formula  symmetry  system  expt.  theory  result
WMo3  P4/mmm  +1.5% biaxial strain in the (001) plane, other dimensions held  -  PBEsol  average distance from each atom to its closest neighbor 2.741 Å; shortest W–neighbor distance in the first coordination shell 2.744 Å; largest W–ligand distance in the first coordination shell 2.744 Å
rutile GeO2  P42/mnm  -  volume 9.22 Å³/atom (diffraction)  PET-OMat-S+D3(BJ) (machine-learned potential)  mean atomic volume 9.6 Å3/atom